Calculated properties

When Mo₄S₅Se₃ (P3m1) (ε_biax = -2% in the (0001) plane) is calculated with rev-vdW-DF2, the volume is 18.2 Å³/atom.
Experimentally, Sb (Pm-3m) has a volume of 31.55 Å³/atom (diffraction). We ran PBEsol on simple cubic Sb (P21/m starting geometry) and found that its volume is 28.8 Å³/atom.
We ran PBEsol on SnSi2 (Imma) and found that its volume is 24.4 Å³/atom.
When SnSi4CGe4 (R3m) is calculated with PBEsol, the volume is 20.2 Å³/atom.
We ran r²SCAN+D3(BJ) on PbHg₆S₇ (R3m) and found that its volume is 26.9 Å³/atom.
When Gd₂SeP (R-3m) (ε_biax = +0.5% in the (0001) plane) is calculated with PET-OMat-S (machine-learned potential), the volume is 24.5 Å³/atom.
When Pt₆GeSi₂ (P-6) (-1% [0001] uniaxial strain) is calculated with PBEsol, the volume is 14.6 Å³/atom.
When ScIn₂GaN₄ (P3m1) (at 5 GPa) is calculated with PET-OMAD-S+D3(BJ) (machine-learned potential), the volume is 13.4 Å³/atom.
We ran PET-OMat-S (machine-learned potential) on ZrSi5C5Sn (Cm) and found that its volume is 13.7 Å³/atom.
We ran PW91 on AgCuAl (P3m1) and found that its volume is 15.3 Å³/atom.
When HfZrCN (R3m) (ε_biax = +3% in the (0001) plane) is calculated with PBEsol, the volume is 12.5 Å³/atom.
When SnGeSSe (Pm) (ε_biax = +1.5% in the (001) plane) is calculated with r²SCAN+rVV10, the volume is 24.9 Å³/atom.
When VO2 (P21/c) at ambient pressure is measured, the volume is 9.79 Å³/atom (diffraction). We ran PBE on VO₂ (I4/m) (at 10 GPa) and found that its volume is 11.1 Å³/atom.
When BiSbSe₂ (P3m1) is calculated with PBE+D3(BJ), the volume is 28.0 Å³/atom.
When Y₂PdInSn₄ (P4/mmm) is calculated with PBEsol, the volume is 22.9 Å³/atom.
When Al₄PAs₂Sb (Pmm2) is calculated with GFN1-xTB (tight binding), the volume is 22.3 Å³/atom.
When SnO2 (P42/mnm) is measured, the volume is 11.92 Å³/atom (diffraction). We ran PBEsol on SnO₂ (Pccn) and found that its volume is 18.1 Å³/atom.
Experimentally, FeCo (Pm-3m) has a volume of 11.66 Å³/atom (diffraction). We ran SevenNet-0 (machine-learned potential) on CsCl-type FeCo and found that its volume is 11.5 Å³/atom.
We ran LDA on Ge₂SeTe (Pmn2₁) and found that its volume is 23.6 Å³/atom.
We ran rev-vdW-DF2 on SnPbSSe (Pm) (-2.25% uniaxial strain along [010]) and found that its volume is 26.7 Å³/atom.
We ran r2SCAN on Zn₃InAlO₆ (R3m) and found that its volume is 11.5 Å³/atom.
We ran PET-OMat-S (machine-learned potential) on TaVC₂ (P4/mmm) and found that its volume is 10.3 Å³/atom.
We ran PBE+D3(BJ) on YBr3 (C2/m) and found that its volume is 34.4 Å³/atom.
When WC (P-6m2) is measured, the volume is 10.38 Å³/atom (300 K, diffraction). When zinc blende WC is calculated with SevenNet-l3i5 (machine-learned potential), the volume is 13.1 Å³/atom.